First-principles data

formula & symmetry & experiment & functional & result \\
\hline
TaRuCu3Pt & Cc & - & r²SCAN & density 13.75 g/cm3; mean nearest-neighbour (NN) spacing 2.497 Å; length of lattice vector a 8.409 Å; unit cell dimension b 4.945 Å; lattice constant c 8.282 Å; β angle of the conventional unit cell 110.5 degrees \\
Ag1 Mg1 Ni2 Sc4 & R-3m, rhombohedral & - & BEEF-vdW & E_f -0.25 eV atom⁻¹ \\
InSnSb & F-43m & - & AM05+SOC & DOS within ~0.2 eV of E_F 0.679 states/eV per atom; mean Fermi velocity ⟨v_F⟩ 8.281 10⁵ m/s \\
orthorhombic Sb2Se3 & - & band gap = 1.29 eV (orthorhombic, (Sb4Se6)n ribbons along c, single crystal, 300 K, optical absorption) & DD-RSH-CAM & computed VBM–CBM gap 1.34 eV \\